With r²SCAN, we obtain for tetragonal GaV$_2$S$_4$ [I4$_1$/amd] a near-Fermi-level density of states (DOS, window half-width ≈ 0.4 eV) of 0.425 states/eV per atom and a largest atomic spin magnetic moment of 2.061 Bohr magnetons. With vdW-DF3-opt2, we obtain for fcc Ar [Fm-3m] a theoretical direct band gap of 8.394 eV. Experiment gives it a band gap of 14.16 eV (limit of the j=3/2 exciton series).